DFT results

Crystal, Symmetry, System, Theory, Remark, Result, measured
SnCuAu2, "R3m, No. 160", -, GGA-PBEsol, -, volume per atom 18.5 A^3/atom, -
SnV2BaO6, "P4/mmm, No. 123", -, GGA-PBEsol, doubtful, volume per atom 11.5 A^3/atom, -
antimony oxychloride, "P4/nmm, No. 129", -, GAM, -, ΔHf -1.05 eV/atom, SbOCl (P21/c): formation enthalpy = -374 kJ/mol
V2NbAs, "Cmcm, No. 63", -, r²SCAN, -, mean density of states in a window of roughly ±0.2 eV centred on EF 0.615 states/eV per atom, -
VTiHfSe6, "Cm, No. 8", "ε_[010] = -3%, uniaxial", rev-vdW-DF2, -, net spin moment 0.11 μB/atom, -
Au4FeV, "Cmmm, No. 65", -, GGA-PBEsol, doubtful, bulk modulus K 166 GPa, -
Co7Si, "Fm-3m, No. 225", -, r²SCAN, -, volume per atom 10.8 A^3/atom, -
Co3Ge2Te2, "R-3m, No. 166", -, rSCAN, doubtful: it includes the strain energy of another functional's geometry, ΔHf 0.29 eV/atom, -
Hg6Ca2S5Se3, "P3m1, No. 156", -, r²SCAN, -, mass per unit volume 6.082 g cm⁻³; avg. NN distance rNN 2.626 Å; lattice parameter a 4.334 Å; lattice parameter c 28.21 Å; average distance from the Ca site to its 4 nearest neighbors 2.718 Å, -
In3V2O9, "P21, No. 4", -, PBE+U, -, "theoretical lowest unoccupied minus highest occupied band energy on the Brillouin-zone sampling grid (can exceed the band gap, 0 if smaller than 0.1 eV) 1.56 eV", -
ZnHg5STe5, "P3m1, No. 156", -, r²SCAN, -, ΔHf -0.23 eV/atom, -
HfCo2NiO6, "R3, No. 146", +0.8% isotropic strain within the (0001) plane, GGA-PBEsol, -, effective mass of electrons 2.39 mₑ, -
Co2Ru2GeSi, P4mm, on the lattice of Co2Ni2GeSi, rev-vdW-DF2+SOC, -, mean density of states in a window of roughly ±0.2 eV centred on EF 1.208 states/eV per atom, -
ZnAuIr2Ba4, "P-6m2, No. 187", -, r²SCAN, -, ΔHf -0.33 eV/atom, -
Cu3RuCa2O6, "C2/m, No. 12", -, PBEsol+DMFT, -, largest local d moment surviving at long times in the paramagnet 2.503 μB; largest instantaneous d-shell magnetic moment 2.784 μB, -
Pt2Ga, P63/mmc, -, LDA, -, ΔHf -0.51 eV/atom, -
Pb2SiC, "R3m, No. 160", under 1.5 GPa, HSE, -, volume per atom 21.1 A^3/atom, -
BiNbO4, Cmc21, -, r²SCANh, -, theoretical energy gap 3.46 eV, BiNbO4 (phase not stated): band gap = 2.6 eV
Sn3NO4F3, "R3, No. 146", -, HSE, -, mass per unit volume 4.003 g cm⁻³; avg. NN distance rNN 1.767 Å; lattice parameter a 11.52 Å; lattice parameter c 5.315 Å; average distance from the N site to its 4 nearest neighbors 1.577 Å, -
Zn3Pd2, "P-3m1, No. 164", +3% isotropic strain within the (0001) plane, HSE, -, theoretical energy gap 0.00 eV, -
AlMnRuZr, "F-43m, No. 216", "ε_[001] = -1.6%, uniaxial", GGA-PBEsol, -, "orbital moment of the most magnetic element 0.064 μB; strain energy 2.045 meV atom⁻¹; uniaxial stress (+ tensile, − compressive) -2.797 GPa", -
AlLa2Te, "R-3m, No. 166", -, HSE, -, mean density of states in a window of roughly ±0.2 eV centred on EF 0.408 states/eV per atom; ⟨vF⟩ 5.451 10⁵ m/s; GH 24.71 GPa; isotropic Young's modulus in the Voigt–Reuss–Hill (VRH) scheme 63.72 GPa; stiffness matrix element C11 79.19 GPa; stiffness matrix element C12 23.58 GPa, -
CmPt2, "Fd-3m, No. 227", -, r²SCAN, -, mean density of states in a window of roughly ±0.2 eV centred on EF 0.396 states/eV per atom; spin polarization around the Fermi energy 20.19 %; maximum local spin moment 6.884 μB, -
Ba2SrSn2O7, I4/mmm, at 5 GPa, HSE, -, theoretical energy gap 4.13 eV, -
SrLi2GeSe4, "I-42m, No. 121", under 1.5 GPa, HSE, -, volume per atom 23.3 A^3/atom, -
Pd4NiIr, "Amm2, No. 38", +0.75% isotropic strain within the (001) plane, GGA-PBEsol, -, net spin moment 0.32 μB/atom, -
dimorphite (As4S3), Pnma, +0.5% biaxial strain in the (001) plane, rev-vdW-DF2, -, effective mass of electrons 0.81 mₑ, -
Ge3In2Te6, R-3m, -, optB88-vdW, -, mean density of states in a window of roughly ±0.4 eV centred on EF 0.287 states/eV per atom, -
AgCs3H4, "Imm2, No. 44", -, HSE, -, ΔHf -0.10 eV/atom, -
Ga2PdCo2IrMn2, "P-4m2, No. 115", -, BEEF-vdW, -, mean density of states in a window of roughly ±0.4 eV centred on EF 0.444 states/eV per atom; spin polarization around the Fermi energy 42.30 %; maximum local spin moment 3.315 μB, -
PbGe3S2Te2, R-3m, -, MACE-MPA-0 (machine-learned potential), -, bulk modulus K 51 GPa, -
NaK2SbO4, "I-4, No. 82", -, GGA-PBEsol, -, ΔHf -1.62 eV/atom, -